Simulation summary

Task: estimate the PBEsol result for orthorhombic Ti6N (Cmmm).
Answer: volume per atom 14.7 Å³/atom

Q: What does r2SCAN give for orthorhombic Zr2HfN (Immm)?
A: The volume per atom is 18.1 Å³/atom.

Task: estimate the r2SCAN result for hexagonal Ti2ZrHf3N6 (P-6m2).
Answer: volume per atom 11.0 Å³/atom

Task: estimate the PET-OMat-S+D3(BJ) (machine-learned potential) result for tetragonal AlGa4N5 (I-4m2) (at 4 GPa).
Answer: volume per atom 11.1 Å³/atom

Q: What does HSE06 give for tetragonal CrVMoTaC2 (P4mm) (-1% uniaxial strain along [110])?
A: The volume per atom is 11.2 Å³/atom.

Q: What does r2SCAN+rVV10 give for orthorhombic ZnPd3O6 (Cmmm)?
A: The volume per atom is 10.9 Å³/atom.

Task: estimate the HSE06+D3 result for monoclinic ZrHfS4 (P2/m).
Answer: volume per atom 23.2 Å³/atom

Task: estimate the r2SCAN+D3(BJ) result for orthorhombic carbon dioxide (Pnma) (at 3 GPa).
Answer: volume per atom 11.7 Å³/atom
Experiment gives CO2 (Pa-3) at ambient pressure a volume of 14.82 Å³/atom (150 K, diffraction).

Q: What does PBEsol give for monoclinic Ti2ZrCaO7 (C2)?
A: The volume per atom is 13.9 Å³/atom.

Q: What does GFN1-xTB (tight binding) give for B7NP6 (I-4m2)?
A: The volume per atom is 11.1 Å³/atom.

Task: estimate the r2SCAN+D3(BJ) result for monoclinic GaCl2Br (C2/m) (at 3 GPa).
Answer: volume per atom 25.6 Å³/atom

Task: estimate the BEEF-vdW result for orthorhombic Cu3BaO4 (Cmmm) (+2% biaxial strain in the (010) plane).
Answer: volume per atom 16.2 Å³/atom
Measurements on unstrained Cu3BaO4 (Cmmm) find a volume of 14.80 Å³/atom (diffraction).

Task: estimate the MACE-MPA-0 (machine-learned potential) result for monoclinic Ni4YLa3 (Cm).
Answer: volume per atom 22.2 Å³/atom

Task: estimate the HSE06 result for cubic GaIr2Sc (Fm-3m) (-1% biaxial strain in the (110) plane).
Answer: volume per atom 14.7 Å³/atom

Task: estimate the r2SCAN result for rhombohedral SnMgBr6 (R-3).
Answer: volume per atom 28.9 Å³/atom

Task: estimate the GAM result for trigonal barium digermanide (P-3m1).
Answer: volume per atom 30.7 Å³/atom
In the lab, BaGe2 (I41/amd) shows a volume of 27.93 Å³/atom (diffraction).

Task: estimate the GAM result for tetragonal copper cadmium germanium selenide (-3.6% biaxial strain in the (001) plane).
Answer: volume per atom 24.7 Å³/atom

Q: What does LDA give for orthorhombic MgGeZn2S2O2 (Pmm2)?
A: The volume per atom is 17.7 Å³/atom.

Q: What does PBEsol give for tetragonal IrSi2 (I4/mcm)?
A: The volume per atom is 14.2 Å³/atom.

Task: estimate the SevenNet-l3i5 (machine-learned potential) result for monoclinic HfSnK2Te2Se2 (P2/m).
Answer: volume per atom 32.1 Å³/atom

Task: estimate the LDA result for tetragonal Ni2YSi2 (I4/mmm) (+1% biaxial strain in the (110) plane).
Answer: volume per atom 14.2 Å³/atom
When unstrained Ni2YSi2 (I4/mmm) is measured, the volume is 14.97 Å³/atom (diffraction).

Task: estimate the rev-vdW-DF2 result for orthorhombic AlCsSeS (Ama2).
Answer: volume per atom 36.4 Å³/atom

Q: What does LDA give for hexagonal Sc2S (P6_3mc)?
A: The volume per atom is 19.4 Å³/atom.

Task: estimate the r2SCAN result for Sr2Ag (Pnnm) (at 2 GPa).
Answer: volume per atom 39.8 Å³/atom